MACE-MPA-0 (machine-learned potential) predicts that CuInTe2 (copper indium ditelluride) (space group R3m, #160) has an E_f of -0.26 eV atom⁻¹. Measurements on CuInTe2 (I-42d) find a formation enthalpy of -107.1 kJ/mol, or -0.2775 eV/atom. SCAN+rVV10 predicts that MgGeO3 (space group C2/m) (remark: doubtful: it includes the strain energy of another functional's geometry) has an E_f of -2.45 eV atom⁻¹. In the lab, MgGeO3 (phase not stated) shows a formation enthalpy of -1208.3 kJ/mol (298 K). HSE06 hybrid DFT gives Mn2CoPt9 (space group P-3m1, #164) (remark: not the ground state) an E_f of -0.52 eV atom⁻¹. DFT (PBEsol) gives PdAl2Se4 (space group P-42m, #111) an E_f of -0.53 eV atom⁻¹. PET-OMat-S (machine-learned potential) predicts that ordered LaAs0.5Sb0.5 (space group P4/mmm, #123) has an E_f of -1.37 eV atom⁻¹. rVV10 gives ZrTaSe2Te2 (space group P3m1, #156) an E_f of -0.75 eV atom⁻¹. BLYP gives TlScTe2 (space group R3m) an E_f of -0.98 eV atom⁻¹. r2SCAN meta-GGA predicts that Hf5Hg (space group P4/mmm, #123) has an E_f of -0.04 eV atom⁻¹. r2SCAN meta-GGA predicts that Gadox (Gd2O2S) has an E_f of -3.43 eV atom⁻¹. Experiment gives Gd2O2S (P-3m1) a formation enthalpy of -1744 kJ/mol (powder, average of compiled experimental values). rVV10 predicts that SnHgSe2 (space group R3m, #160) has an E_f of -0.15 eV atom⁻¹. DFT (PBEsol) predicts that HfAuAg2 (space group I4/mmm, #139) has an E_f of -0.17 eV atom⁻¹. r2SCAN+SOC gives NbZr3Ti2N6 (space group P-3m1, #164) an E_f of -1.77 eV atom⁻¹. optB88-vdW gives SnPb6Si (space group P3m1) an E_f of 0.28 eV atom⁻¹. HSE06 hybrid DFT gives CsVP2 (space group Fd-3m, #227) an E_f of -0.39 eV atom⁻¹. HSE06 hybrid DFT gives InGaPAs (space group P3m1) an E_f of -0.38 eV atom⁻¹. MACE-MPA-0 (machine-learned potential) predicts that half-Heusler NbIrGe (space group F-43m, #216) has an E_f of -0.49 eV atom⁻¹. PET-OMAD-S (machine-learned potential) predicts that MgBeHg2S4 (space group I-42m, #121) has an E_f of -0.70 eV atom⁻¹. PET-OMAD-S (machine-learned potential) gives SrCu5 (space group F-43m, #216) an E_f of 0.08 eV atom⁻¹. HSE06 hybrid DFT gives BePb2Zn2Te5 (space group R3m, #160) an E_f of -0.39 eV atom⁻¹. r2SCAN meta-GGA predicts that ScPt6Al (space group P4/mmm, #123) has an E_f of -0.93 eV atom⁻¹. WC predicts that In4P2AsSb (space group P3m1, #156) has an E_f of -0.12 eV atom⁻¹. DFT-LDA gives HfMn2Cu2Zn (space group Imm2) (remark: doubtful: it includes the strain energy of another functional's geometry) an E_f of 0.00 eV atom⁻¹. DFT (PBEsol) predicts that Mg2La2Ag2Si3Ge (space group C2, #5) has an E_f of -0.53 eV atom⁻¹. RPA@r2SCAN gives ZrAuCuSn (space group F-43m) an E_f of -0.24 eV atom⁻¹. DFT-LDA predicts that Mg2Cd4SeSTe4 (space group Cm, #8) has an E_f of -0.61 eV atom⁻¹. r2SCAN meta-GGA gives Rb2TeO4 (space group I4/mmm) an E_f of -1.49 eV atom⁻¹. optB88-vdW predicts that TiPd2Cu (space group I4/mmm) has an E_f of -0.53 eV atom⁻¹. HSE06 hybrid DFT gives GeSnO (space group P3m1, #156) (remark: doubtful: it includes the strain energy of another functional's geometry) an E_f of -0.25 eV atom⁻¹. r2SCAN meta-GGA gives Rb2In2As2O (space group C2/m) an E_f of -0.92 eV atom⁻¹. r2SCAN+D4 gives Cd3Hg3SeTe5 (space group Pmm2) an E_f of -0.37 eV atom⁻¹. DFT (PBEsol) gives Y3AuAg2 (space group P-3m1) an E_f of -0.53 eV atom⁻¹. r2SCAN meta-GGA predicts that Zr3Cu2AuGa3Sn3 (space group P-1) has an E_f of -0.37 eV atom⁻¹.